Computed values

BLYP gives an ultrathin sheet of GaAgSSe a mean density of states in a window of roughly ±0.2 eV centred on EF of 0.759 states/eV per atom.

BLYP gives KBiHf2O6 (potassium bismuth hafnium oxide) [No. 25] (external pressure of 10 GPa) a calculated minimum vertical band gap of 3.441 eV.

GGA-PBEsol gives the Fe-Ni compound FeNi2 [No. 139] a unit cell dimension a of 2.471 angstrom, a c-axis length of 10.44 angstrom, a theoretical density of 9.022 g/cm^3, an avg. NN distance rNN of 2.463 angstrom, a minimum distance from Fe to its nearest neighbors of 2.463 angstrom and a distance from iron to the furthest atom in its first coordination sphere of 2.471 angstrom. As measured, FeNi2 (awaruite, Pm-3m) has a density of 8.1 g/cm³ (natural mineral, specific gravity, minor Co, S and SiO2).

PBE+U gives an ultrathin sheet of SnNiO2Cl2 (uniaxial Δa/a0 = -0.75%, with a the shortest lattice vector) a total magnetic moment per atom of 0.33 μB/atom.

GGA-PBEsol predicts that MgH2MoO5 [No. 2] (uniaxial [001] strain of +2%) has a calculated minimum vertical band gap of 4.090 eV.

GGA-PBE gives a sheet of NbSSe (+1.5% uniaxial strain in its plane, at right angles to a shortest lattice vector, other dimensions held) an avg. NN distance rNN of 2.529 angstrom, an out-of-plane distance between the outermost atoms of 3.215 angstrom, a minimum distance from Nb to its nearest neighbors of 2.480 angstrom and a distance from niobium to the furthest atom in its first coordination sphere of 2.637 angstrom.

GGA-PBE gives VNbN2 (vanadium niobium nitride) [No. 25] a mean density of states in a window of roughly ±0.2 eV centred on EF of 0.133 states/eV per atom.

GGA-PBEsol gives Co3GeSi2 [No. 65] (-2% equibiaxial strain in (010)) a mean density of states in a window of roughly ±0.2 eV centred on EF of 0.814 states/eV per atom, a degree of spin polarisation around EF of -27.36 %, a maximum spin magnetic moment on a single atom of 0.360 Bohr magnetons and a mean biaxial stress (tension positive) of -4.677 GPa.

GGA-PBEsol predicts that VTeF2 [No. 123] (in the unit cell of TaTeF2) has an avg. NN distance rNN of 2.186 angstrom and a mean distance between the vanadium site and the 4 closest atoms of 2.024 angstrom.

GGA-PBE gives GaInPAs [No. 156] (uniaxial [0001] strain of -2%) a unit cell dimension a of 4.145 angstrom, a c-axis length of 6.661 angstrom, a theoretical density of 4.865 g/cm^3, an avg. NN distance rNN of 2.451 angstrom, a minimum distance from In to its nearest neighbors of 2.546 angstrom and a distance from indium to the furthest atom in its first coordination sphere of 2.645 angstrom.

GGA-PBE predicts that AgAuO (silver gold oxide) [No. 67] has a calculated energy gap of 0.44 eV.

GGA-PBE predicts that Ca2SnPbO6 (calcium tin lead oxide) [No. 225] has a formation energy of -1.73 eV per atom.

PW91 predicts that the Co-Fe compound CoFe [No. 164] (remark: doubtful) has a total magnetic moment per atom of 0.00 μB/atom. Experimentally, CoFe (ordered CsCl type, Pm-3m) has a saturation moment per atom of 2.5 μB (298 K, atomically ordered, approximate value).

PBE+D3 predicts that ordered Mg2Si0.5Ge0.5 [No. 166] (-0.8% equibiaxial strain in (0001)) (remark: doubtful: the gap is so narrow that the bands may be crossed or inverted) has a calculated minimum vertical band gap of 0.871 eV.

GGA-PBE predicts that dilithium oxide [No. 225] has a volume per atom of 8.3 Å3/atom. In the lab, it shows a volume of 8.23 Å³/atom (diffraction).

GW (G₀W₀@PBE) gives Ge4S2SeTe [Pm] a calculated energy gap of 0.91 eV.